| compound | symmetry | functional | remark | volume [Å3/atom] | observed |
|---|---|---|---|---|---|
| Ga | Cmce | CHGNet 0.3.0 (machine-learned potential) | doubtful: it relaxed to a cell whose proportions differ from the given one's by over 8% | 21 | volume = 19.59 Å³/atom (diffraction) |
| LaYAl$_2$O$_6$ | P4/mmm | MACE-MPA-0+D3(BJ) (machine-learned potential) | - | 10 | - |
| ZrPtSe$_4$ | P2/m | PBE+D3(BJ) | - | 22 | - |
| zirconium silicon telluride | P4/nmm | r2SCAN+rVV10 | - | 23 | volume = 21.58 Å³/atom (diffraction) |
| K$_5$Cl$_3$Br$_2$ | Immm | PET-OMat-S (machine-learned potential) | - | 35 | - |
| silver bifluoride | R-3m | PET-MAD-S 1.6 (machine-learned potential) | - | 14 | - |
| Y$_3$ScPt$_4$Bi$_4$ | P-43m | PBEsol | - | 24 | - |
| TeSe8 | P1 | PBE | - | 30 | - |
| A-type scandia | - | PET-OMat-S+D3(BJ) (machine-learned potential) | - | 11 | Sc2O3 (Ia-3): volume = 11.80 Å³/atom (diffraction) |
| Mn$_3$Pt | P6$_3$/mmc | MACE-MPA-0 (machine-learned potential) | - | 14 | Mn3Pt (Pm-3m): volume = 14.08 Å³/atom (diffraction) |
| V$_3$W | Fm-3m | PET-OMat-S (machine-learned potential) | - | 14 | - |
| SnSi$_2$CGe$_2$ | Imm2 | PET-MAD-S 1.6 (machine-learned potential) | - | 19 | - |